Calculated properties

Crystal  Symmetry  Case  expt.  Functional  Remark  Result
rhombohedral In4NP2As  R3m  pressure: 2 GPa  -  GGA-PBEsol  -  min. optical phonon freq. at Γ (imag. as negative) 32.89 cm-1
orthorhombic magnesium vanadium oxide MgVO3  Cmcm  under uniaxial strain of -1% in the [001] direction  unstrained MgVO3 (Cmmm): volume = 13.88 Å³/atom (diffraction)  HSE  -  atomic volume 14 A^3/atom
trigonal MgCd2S2Te  P3m1  pressure: 1.5 GPa  -  HISS  -  theoretical minimum vertical band gap 1.354 eV
monoclinic Ir-Ag-Cu compound IrAgCu3  Cm  -  -  r²SCAN  -  mean density of states in a window of roughly ±0.2 eV centred on E_F 0.503 states/eV per atom
tetragonal ordered YHg0.75Zn0.25  P4/mmm  pressure: 8 GPa  -  DFT-LDA  -  mean density of states in a window of roughly ±0.2 eV centred on E_F 1.092 states/eV per atom
tetragonal Mo-Pt-Cu compound MoPt2Cu  P4/mmm  -  -  PET-OMat-S (machine-learned potential)  -  Hill shear modulus 94.19 GPa; E_VRH 245.4 GPa; C11 374.2 GPa; C12 117.5 GPa; C13 158.1 GPa; C33 264.4 GPa
monoclinic vanadium molybdenum sulfide VMoS4  Pm  -  -  HSE06+D3(BJ)  -  theoretical electronic band gap 0.0 eV
trigonal yttrium silver sulfide YAgS2  P3m1  -  -  WC  -  theoretical electronic band gap 2.0 eV
monoclinic indium sulfide In2S3  C2/c  -  In2S3 (I41/amd): electronic permittivity = 6.5; In2S3 (γ, P-3m1): refractive index = 3.06 (300 K, As-doped)  r²SCAN  doubtful  average electronic part of the relative permittivity 7.671; isotropically averaged refractive index n(λ → ∞) 2.770
tetragonal lithium yttrium selenide LiYSe2  I4_1/amd  -  -  HSE  -  min. optical phonon freq. at Γ (imag. as negative) 77.57 cm-1
orthorhombic Sr2SnO3Se  Ama2  -  -  HSE  -  theoretical electronic band gap 3.2 eV
fluorite CeO2  -  +1% biaxial strain parallel to (001)  unstrained CeO2 (Fm-3m): thermal conductivity = 10.8 W/(m K) (300 K), thermal conductivity = 12 W/(m K) (300 K, technical insulator ceramic, not fully dense); unstrained CeO2 (cubic, Fm-3m): thermal conductivity = 12.1 W/(m K)  r²SCAN  -  min. optical phonon freq. at Γ (imag. as negative) 258.8 cm-1; orientation-averaged phonon thermal conductivity at 300 K 11.84 W/mK; κ_L (⊥ c, 300 K) 11.72 W/mK; κ_L along the c axis at 300 K 12.08 W/mK; Tr(κ_L)/3 at 300 K with zero isotopic mass variance 11.86 W/mK
TiP-type ZrAs  -  pressure: 10 GPa  ZrAs (P63/mmc) at ambient pressure: band gap = 0 eV (metallic, no gap)  LDA (VWN)  -  theoretical electronic band gap 0.0 eV
cubic rhodium platinum silicide RhPtSi  F-43m  -  -  HSE  -  theoretical electronic band gap 0.0 eV
orthorhombic calcium aluminum silicide CaAlSi  Imma  -  -  PET-OMAD-S (machine-learned potential)  -  formation enthalpy -0.4 eV atom⁻¹
orthorhombic Ta-Nb-Mo-Mn compound TaNbMoMn  Imm2  -  -  r2SCAN-L  -  mean density of states in a window of roughly ±0.4 eV centred on E_F 0.678 states/eV per atom
orthorhombic mercury selenide HgSe  Pnma  -0.75% biaxial strain parallel to (100)  unstrained HgSe (F-43m): band gap = 0.0 eV (zero-gap material)  HSE06+D3(BJ)  -  theoretical electronic band gap 0.8 eV
Sn2SiGe  Imm2  -  -  PET-MAD-S 1.6 (machine-learned potential)  -  atomic volume 28 A^3/atom
orthorhombic Ba-Zn-Ga compound Ba2Zn3Ga  Pmm2  -  -  BEEF-vdW  -  atomic volume 30 A^3/atom
rhombohedral BaLaNO  R3m  +0.5% biaxial strain parallel to (10-10)  -  MACE-MPA-0 (machine-learned potential)  without LO-TO splitting  highest-frequency Γ mode without LO–TO splitting 410 cm-1
orthorhombic Cd3S2Se  Pmn2_1  -  -  HSE  -  theoretical minimum vertical band gap 1.745 eV
tetragonal AgAlGeO4  I-4  -  -  GGA-PBEsol  without LO-TO splitting  highest-frequency Γ mode without LO–TO splitting 846 cm-1
tetragonal Co-Ni compound CoNi8  I4/mmm  -  -  PET-OMat-S (machine-learned potential)  -  formation enthalpy 0.0 eV atom⁻¹
orthorhombic InSbS3  Pmn2_1  -  -  DFT-LDA  doubtful: it includes the strain energy of another functional's geometry  formation enthalpy -0.4 eV atom⁻¹
monoclinic calcium zinc tungsten oxide CaZn3W4O16  P2  -  -  r²SCAN  -  min. optical phonon freq. at Γ (imag. as negative) 64.79 cm-1; average electronic part of the relative permittivity 4.615; isotropically averaged refractive index n(λ → ∞) 2.148
orthorhombic La4Se3O4  Amm2  -0.8% biaxial strain parallel to (010)  unstrained La4Se3O4 (Amm2): band gap = 1.89 eV (diffuse reflectance)  HISS  -  theoretical minimum vertical band gap 2.312 eV
tetragonal Ca-Au-Sn compound Ca3AuSn2  P4/mmm  -  -  SevenNet-l3i5 (machine-learned potential)  -  atomic volume 27 A^3/atom
cubic cesium vanadium phosphide CsVP2  Fd-3m  -  -  HSE  without LO-TO splitting  highest-frequency Γ mode without LO–TO splitting 531 cm-1
tetragonal cesium rubidium rhenium oxide CsRb2ReO4  I-4  +2.4% biaxial strain parallel to (001)  -  OFR2  -  atomic volume 22 A^3/atom
cubic Mn-Fe-In compound Mn2FeIn  F-43m  -  -  r²SCAN  not the ground state  calculated density 7.442 g/cm³; mean nearest-neighbor separation 2.729 Å; a-axis lattice constant 6.303 Å; mean distance d_avg of the 8 nearest atoms from the Fe site 2.729 Å
tetragonal Y-Ru-Au compound Y3Ru2Au  P4/mmm  under uniaxial strain of -1.5% in the [100] direction  -  GGA-PBEsol  without LO-TO splitting  highest-frequency Γ mode without LO–TO splitting 212 cm-1
monoclinic lithium titanium tin oxide Li4TiSnO6  C2/m  -  -  HSE  -  theoretical electronic band gap 4.2 eV